DD-r²SCANH+SOC gives Rb2ZrCl2I4 in C2/m a computed band gap of 4.02 eV.
HSE06 hybrid DFT gives ScAl3N4 in Amm2 (-2.4% uniaxial strain along [010]) a computed band gap of 4.11 eV.
HSE06 hybrid DFT gives the titanium vanadium carbide TiV2C2 in No. 71 a lowest Γ-point phonon frequency excluding acoustic modes (imaginary reported as negative) of 225.6 cm^-1.
DFT (PBEsol) predicts that Ti3Ga in P63/mmc (on the lattice of Ti3Sn) has a computed band gap of 0.00 eV.
HSE06 hybrid DFT predicts that CoCu2Sn2 in P-6m2 has a bulk elastic modulus of 120 GPa.
r2SCAN meta-GGA predicts that L12 Fe3Ge ((001) in-plane biaxial strain of +1.6%) has a computed band gap of 0.00 eV.
r2SCAN meta-GGA predicts that the iridium tungsten oxide IrW3O8 in No. 71 has a mean W–neighbor distance (6 nearest neighbors) of 2.006 Å.
MACE-MPA-0+D3(BJ) (machine-learned potential) gives the magnesium cadmium sulfide Mg2Cd5S7 in No. 160 an E_f of -0.91 eV per atom.
r2SCAN meta-GGA gives BaZrTe3 in Cmmm a volume of 36.4 Å³ per atom.
r²SCAN+rVV10 gives NiC2N2SeS in Cm (-1.5% uniaxial strain along [010]) a lowest Γ-point phonon frequency excluding acoustic modes (imaginary reported as negative) of 116.1 cm^-1.
DFT (PBEsol) predicts that Hf2ZrIn3 intermetallic in No. 65 has a lowest Γ-point phonon frequency excluding acoustic modes (imaginary reported as negative) of 105.3 cm^-1.
r2SCAN meta-GGA gives Ge5Si2C in No. 156 a volume of 19.3 Å³ per atom.
revPBE0 predicts that PbSiS4 in I-4 has a computed band gap of 2.58 eV.
PET-MAD-S 1.6 (machine-learned potential) gives VRu2Cd in Fm-3m (at 10 GPa) (remark: without LO-TO splitting) a highest optical phonon frequency at Γ of 243 cm^-1.
r²SCAN+D3(BJ) predicts that In4SeS3 in No. 8 (+1% equibiaxial strain in (100), other strain components zero) has an E_strain of 1.709 meV/atom and a mean in-plane normal stress in the tension-positive convention of 0.982 GPa.
DFT (PBEsol) gives the barium indium gallium germanide BaInGa2Ge in No. 44 (remark: without LO-TO splitting) a highest optical phonon frequency at Γ of 208 cm^-1.
DFT (PBEsol) predicts that SrH4O2Cl2 in No. 12 has an average high-frequency dielectric constant of 2.365 and a zero-frequency electronic refractive index (directional average) of 1.538. As measured, SrH4O2Cl2 (C2/c) has a refractive index of 1.594 (at 589 nm).
HSE06 hybrid DFT predicts that NaAgAl2S2Te2 in C2 has a computed band gap of 2.75 eV.
RPA@r²SCAN predicts that CdAlPSe in No. 160 has an E_f of -0.72 eV per atom.
DFT (PBEsol) gives Hg4STe3 in No. 156 a Voigt–Reuss–Hill shear modulus of 12.99 GPa, a Hill-averaged Young's modulus of 35.48 GPa, an elastic stiffness coefficient c11 of 61.33 GPa, an elastic stiffness coefficient c12 of 37.94 GPa, an elastic stiffness coefficient c13 of 30.61 GPa and an elastic stiffness coefficient c33 of 75.73 GPa.
r2SCAN meta-GGA predicts that Si7C in No. 121 has a bulk elastic modulus of 117 GPa.
PET-OMAD-S+D3(BJ) (machine-learned potential) gives In2SSe2 in Cc an E_f of -0.49 eV per atom.
DFT (PBEsol) predicts that the lead gallium niobium oxide Pb2GaNbO6 in No. 123 (remark: doubtful) has an electron band mass of 0.41 mₑ.
DFT (PBEsol) gives Nb2CrZn intermetallic in No. 123 a bulk elastic modulus of 184 GPa.
SCAN predicts that HfSiO4 in No. 141 has a computed min. direct gap of 6.317 eV.
DFT (PBEsol) predicts that MnFe2Sn in Fm-3m (remark: not the ground state) has a mean density of states in a window of roughly ±0.2 eV centred on EF of 1.155 states/eV per atom, a mean Fermi speed of 1.348 10⁵ m/s, a degree of spin polarisation around EF of 88.75 %, a Voigt–Reuss–Hill shear modulus of 61.07 GPa, a Hill-averaged Young's modulus of 166.5 GPa and an elastic stiffness coefficient c11 of 226.1 GPa.
DFT (PBEsol) predicts that Ga2Al2As3Bi in No. 160 has an elastic stiffness coefficient c33 of 118.0 GPa, an elastic stiffness coefficient c44 of 28.43 GPa, a ν (Hill average) of 0.280, a longitudinal sound speed in the polycrystalline material of 4.412 km s⁻¹, a vt (polycrystal) of 2.439 km s⁻¹ and a ΘD (elastic) of 277.4 K.
DD-r²SCANH gives the rubidium cesium niobium oxide RbCs2NbO4 in No. 121 a computed band gap of 6.42 eV.
mBEEF gives HfAuCuIn intermetallic in No. 216 an E_f of -0.38 eV per atom.
DFT (PBEsol) predicts that the strontium silver arsenide Sr2AgAs in No. 166 has an E_f of -0.63 eV per atom.
vdW-DF3-opt2 gives pilsenite (Bi4Te3) in R-3m a volume of 34.7 Å³ per atom. In the lab, it shows a volume of 34.22 Å³/atom (diffraction).
MACE-MPA-0 (machine-learned potential) gives Sc2TiIn3 intermetallic in No. 123 a volume of 21.3 Å³ per atom.